Calculated properties

Na₂MgCl₂Br₂ (space group Cmmm, No. 65); HSE; computed smallest direct gap 5.850 eV
Fe₃SnGe (space group R-3m, No. 166), spin-parallel state; r²SCAN; total magnetic moment per atom 1.42 μ_B/atom
Na₂SiMoN₄ (space group I-4, No. 82); HSE (remark: doubtful); hole effective mass m_h* harmonically averaged over directions 1.941 m_e
CrAl4 (space group I4/m); PBEsol+DMFT; max. long-lived d moment (PM state) 0.725 μB; max. instantaneous d moment 2.082 μB; quasiparticle mass enhancement factor m*/m_b 1.658
KCdCl2Br (space group P4/mmm); HSE; density 3.336 g/cc; nearest-neighbor distance averaged over all atoms 2.855 Å; lattice parameter a 5.211 Å; c 5.541 Å; average distance from the K site to its 12 nearest neighbors 3.764 Å
Pt2Ti3Al5 (space group P4/mmm); MACE-MPA-0 (machine-learned potential); compression modulus 149 GPa
iridium diboride (IrB₂) (space group Pmmn, No. 59), at 5 gigapascals; GGA-PBEsol; reflectance (589 nm) 53.03 %; refractive index at a wavelength of 589 nm 2.212; optical extinction coefficient at a wavelength of 589 nm 2.919; refractive index at a wavelength of 193 nm 2.381; optical extinction coefficient at a wavelength of 193 nm 1.771
MgCd₂ZnTe₄ (space group Pmm2, No. 25); GGA-PBEsol; average volume per atom 32.3 Å3/atom
BaSrPt₂Zn₃ (space group Cm, No. 8); PET-OMat-S (machine-learned potential); VRH shear modulus G 24.51 GPa; VRH Young's modulus 64.35 GPa; isotropic Poisson ratio (VRH) 0.313; isotropic aggregate V_P 3.296 km/s; transverse elastic wave velocity in the polycrystal 1.720 km/s; Debye temperature from elastic wave velocities 200.8 K
Fe₅Pt₂PdNi₂ (space group P4/mmm, No. 123), +2.4% (100) biaxial strain; GGA-PBEsol; average volume per atom 12.8 Å3/atom
Ti₄PdPtNi₂Si₄ (space group Pm, No. 6); HSE03; computed bandgap energy 0.85 eV
Sr₂Mn₂OSe₂F₂ (space group I4/mmm, No. 139), ferromagnetic order; HSE; total magnetic moment per atom 1.11 μ_B/atom
Sr₂CoH₅ (space group I4mm, No. 107); GGA-PBEsol; lowest zone-centre optic mode frequency (negative when imaginary) 131.2 1/cm
Sr2RuZnO6 (space group I4/m); PBEsol+SOC; near-Fermi-level density of states (DOS, window half-width ≈ 0.2 eV) 0.434 states/eV per atom; largest local spin magnetic moment μ_spin 1.228 μB; largest orbital moment magnitude on any atom 0.058 μB
RuZrTaN2 (space group R3m); PET-OMat-S (machine-learned potential) (remark: without LO-TO splitting); highest phonon wavenumber at q = 0 (without LO–TO splitting) 575 1/cm
CaMgCo₂Si₂ (space group P-3m1, No. 164); PBEsol+DMFT; max. long-lived d moment (PM state) 0.194 μB; max. instantaneous d moment 1.337 μB; quasiparticle mass enhancement factor m*/m_b 1.349
Mo₄Cu₃ (space group Fmmm, No. 69), cell parameters taken from Mo₄Ag₃; HISS; computed bandgap energy 0.00 eV
K₃SeO₄F (space group I4/mcm, No. 140), [100], [001] shear strain component = +1.5%; r²SCAN (remark: doubtful); hole effective mass m_h* harmonically averaged over directions 3.027 m_e
YPb₂ (space group I4₁/amd, No. 141); HSE; average volume per atom 31.2 Å3/atom; vs observed: YPb2 (Cmcm): volume = 27.77 Å³/atom (diffraction)
Sc4TiCd5 (space group P4/mmm); r²SCAN; c13 65.06 GPa; c33 99.45 GPa; c44 65.98 GPa; largest local spin magnetic moment μ_spin 1.145 μB; isotropic Poisson ratio (VRH) 0.296
V3Ta5 (space group P4/mmm); r²SCAN; refractive index at a wavelength of 193 nm 1.392; optical extinction coefficient at a wavelength of 193 nm 2.834
SiSSe (space group P2₁/c, No. 14), uniaxially strained by -2% along [001]; rMS-RPBEl (remark: doubtful); electron effective mass 0.72 m_e
ScYAl₂N₄ (space group Cmmm, No. 65), at 6 gigapascals; r2SCAN50; computed bandgap energy 4.70 eV
HfSeHBr (space group R3m, No. 160); DFT-LDA (remark: without LO-TO splitting); highest phonon wavenumber at q = 0 (without LO–TO splitting) 1301 1/cm
Sr₂CrTaO₆ (space group P4/mcc, No. 124); r2SCANh (remark: not the ground state; doubtful: it includes the strain energy of another functional's geometry); ΔE vs. I4/m order 35.67 meV/atom
Cs2Sr2STe2 (space group C2/m); MACE-MPA-0+D3(BJ) (machine-learned potential); average volume per atom 45.6 Å3/atom
ordered PbI₁.₅Br₀.₅ (space group P-3m1, No. 164); HSE; average volume per atom 36.7 Å3/atom
TaVO₅ (space group Pmc2₁, No. 26), +3% (001) biaxial strain; GGA-PBEsol; average volume per atom 16.1 Å3/atom; vs observed: unstrained TaVO5 (Pnma): volume = 16.19 Å³/atom (diffraction)
SrNiAgSi (space group R3m, No. 160), cell parameters taken from SrNiCuSi; r2SCAN-L; near-Fermi-level density of states (DOS, window half-width ≈ 0.2 eV) 0.462 states/eV per atom; ⟨v_F⟩ 5.722 10⁵ m/s
Sc₂YB₂N₅ (space group R3m, No. 160), at 1.5 gigapascals; PET-MAD-S 1.6 (machine-learned potential); average volume per atom 10.8 Å3/atom
CoAu5 (space group P4/mmm), +1.5% biaxial strain in the (001) plane, other dimensions held; MACE-MPA-0 (machine-learned potential); strain energy per atom 6.373 meV/atom; ⟨σ_∥⟩ (tension positive) 3.819 GPa
Cr₃Sn (space group Pm-3n, No. 223); r²SCAN; density 8.501 g/cc; nearest-neighbor distance averaged over all atoms 2.446 Å; lattice parameter a 4.752 Å; average distance from the Sn site to its 12 nearest neighbors 2.657 Å